{"formula": "Mg2PbSnSe2Te2", "sg": "P3m1", "case": "1:1 superlattice", "xc": "HSE06 hybrid DFT", "volume [Å³/atom]": 32.0}
{"formula": "MnAsTe2", "sg": "R-3m", "case": "1:1 superlattice", "xc": "r2SCAN meta-GGA", "net magnetic moment [μB/atom]": 1.14}
{"formula": "Ir2YLaAs2", "sg": "Pmm2", "case": "2:2 superlattice", "xc": "DFT (PBEsol)", "formation energy [eV/atom]": -0.99}
{"formula": "InTlCu2Se4", "sg": "P2221", "case": "2:2 superlattice", "xc": "PET-OMat-S (machine-learned potential)", "formation energy [eV/atom]": -0.33}
{"formula": "InTi3", "sg": "Pmmn", "xc": "r2SCAN meta-GGA", "formation energy [eV/atom]": -0.19}
{"formula": "tetragonal tin monoxide", "xc": "r2SCAN+D3(BJ)", "volume [Å³/atom]": 17.2, "expt.": "volume 17.46 Å³/atom (diffraction)"}
{"formula": "La2Se3 (lanthanum(III) selenide)", "sg": "P21/m", "xc": "DFT (PBEsol)", "formation energy [eV/atom]": -1.97, "expt.": "La2Se3 (I-43d): formation enthalpy -933.5 kJ/mol"}
{"formula": "Sn2Sb2O4ICl", "sg": "Amm2", "xc": "MACE-MPA-0 (machine-learned potential)", "formation energy [eV/atom]": -1.30}
{"formula": "TiNiSi-type CoMnGe", "xc": "PBEsol+DMFT", "largest lasting moment of a d shell in the paramagnet [μB]": 3.255, "largest instantaneous moment of a d shell [μB]": 3.466}
{"formula": "ZnGePSb", "sg": "Cc", "xc": "HSE06 hybrid DFT", "formation energy [eV/atom]": -0.13}
{"formula": "Nb4Se3S3", "sg": "Pm", "case": "1:1 superlattice", "xc": "r2SCAN+D3(BJ)", "remark": "doubtful: the cell's symmetry or starting geometry may have kept it from a lower structure", "density of states within about 0.4 eV of the Fermi level [states/eV per atom]": 0.462}
{"formula": "AuPd", "sg": "R-3m", "case": "4:4 superlattice", "xc": "TPSS", "volume [Å³/atom]": 16.3}
{"formula": "Ba2Ag2BiSb", "sg": "P-6m2", "case": "1 + 1 superlattice", "xc": "DFT (PBEsol)", "density [g/cm³]": 7.300, "mean distance to the nearest neighbour [Å]": 3.071, "lattice constant a [Å]": 4.861, "lattice constant c [Å]": 9.128, "mean distance from Bi to its 3 nearest neighbours [Å]": 2.807, "mean distance from Sb to its 3 nearest neighbours [Å]": 2.807}
{"formula": "VZrCN", "sg": "Pmma", "xc": "DFT (PBEsol)", "density of states within about 0.4 eV of the Fermi level [states/eV per atom]": 0.507, "highest zone-centre vibration of the computed cell [cm⁻¹]": 768.3}
{"formula": "Li2RbTlTeSe", "sg": "Pm", "case": "2:2 superlattice", "xc": "r2SCAN-L", "theoretical band gap [eV]": 1.84}
{"formula": "ScGaNb2O8", "sg": "P2", "case": "1 + 1 superlattice", "xc": "HSE06 hybrid DFT", "density [g/cm³]": 5.347, "mean distance to the nearest neighbour [Å]": 1.919, "lattice constant a [Å]": 4.711, "lattice constant b [Å]": 5.638, "lattice constant c [Å]": 5.010, "β of the conventional cell [°]": 90.22}